DFT results

InSbSTe2, sheet by HSEsol => calculated band gap Eg 0.91 eV
IrSi (Pm3̄m) by r2SCAN => V/N 13.3 Å³/atom; vs experimental value: IrSi (Pnma): volume = 13.99 Å³/atom (diffraction)
marcasite-type OsP₂, +1% uniaxial strain parallel to [100] by HSE06 => calculated band gap Eg 1.48 eV; vs experimental value: unstrained OsP2 (Pnnm): optical gap = 1.2 eV (ceramic, 298 K, approximate, sintered sample, diffuse reflectance)
SnPtS3Se (P3m1), +0.8% biaxial strain in the (0001) plane by HSE06@PBE => calculated band gap Eg 1.12 eV
ordered Cd₀.₂₅Zn₀.₇₅O (Cm) by PBE => harmonic mean of the directional hole effective masses 0.231 m0
rhombohedral BiFeO3 (R3c), +3% uniaxial strain along [0001] by LDA (remark: not the ground state) => net spin moment 0.87 Bohr magnetons per atom; vs experimental value: BiFeO3 (perovskite): saturation moment per atom = 0.01 μB (in a saturating field, 5 K, weak ferromagnetism of canted antiferromagnet, epitaxial film, SQUID magnetometry)
Pb2HgSe3 (P-3m1), at 1.5 GPa by MACE-MPA-0 (machine-learned potential) => V/N 27.2 Å³/atom
matlockite-type BaFCl (P4/nmm), +1% uniaxial strain along [110] by HSE06@PBE => calculated minimum direct band gap 6.882 eV
NaMnZr₂F₁₁ (C2/m) by PBE+U => E_form -3.79 eV per atom
ordered In₀.₅Ga₀.₅Te (I222), biaxially strained by -2% in the (010) plane by PBE => ΔE vs. the undeformed cell 3.608 meV/atom, mean in-plane stress σ∥ (positive = tensile) -0.926 GPa
Ga2InAsSb2 (I-4m2) by RPBE => V/N 24.9 Å³/atom
orthorhombic OsB2 (Pmmn), at 12 GPa by r2SCAN => average DOS within approximately ±0.2 eV of the Fermi level 0.184 states/eV per atom, melting temperature 2316 K; vs experimental value: OsB2 (Pmmn) at ambient pressure: melting point = 1870 °C
MgTaNbO₆ (P4₂nm), biaxially strained by +0.75% in the (001) plane by HSE06@PBE => calculated minimum direct band gap 4.407 eV
CdInS₂Br (C2/m) by PBE => bulk elastic modulus 37 GPa
TiSnS₃Se, 2D sheet, +1% equibiaxial in-plane strain by PBEsol+SOC => calculated band gap Eg 0.00 eV
CsNbWO₆ (Imma), biaxially strained by +1.5% in the (100) plane by PET-OMat-S (machine-learned potential) => ΔE vs. the undeformed cell 5.666 meV/atom, mean in-plane stress σ∥ (positive = tensile) 3.662 GPa
SnC (R3m) by PBEsol => V/N 15.9 Å³/atom
InBiPBr, 2D sheet by LDA (remark: without LO-TO splitting) => highest-frequency Γ mode without LO–TO splitting 257 1/cm
Cu₂PBr (P6̄m2) by PBE+D3(BJ) => average DOS within approximately ±0.4 eV of the Fermi level 0.359 states/eV per atom
PtNiGeSi (Pm), +1.5% biaxial strain in the (001) plane by PBE => V/N 14.8 Å³/atom
Ta₄OsFe₂Ir (R3̄m), -3.6% uniaxial strain parallel to [0001] by PBEsol => cell parameter a 4.461 Å, lattice constant c 20.79 Å, density 16.93 g/cm3, average nearest-neighbor distance ⟨dNN⟩ 2.588 Å, shortest bond length from Os to its first coordination sphere 2.601 Å, distance from osmium to the furthest atom in its first coordination sphere 2.707 Å
SrTiNi₂Zn (Amm2), biaxially strained by +1% in the (001) plane by optB86b-vdW => calculated band gap Eg 0.00 eV
CuPd5P2As2 (Fmm2), -2.4% biaxial strain in the (010) plane by PBEsol => V/N 17.0 Å³/atom
Al₂O₃ (R3m), uniaxially strained by +2.4% along [0001], zero transverse strain by PBEsol => calculated minimum direct band gap 4.014 eV; vs experimental value: unstrained Al2O3 (corundum (alpha), R-3c): optical gap = 8.8 eV (300 K, optical spectroscopy)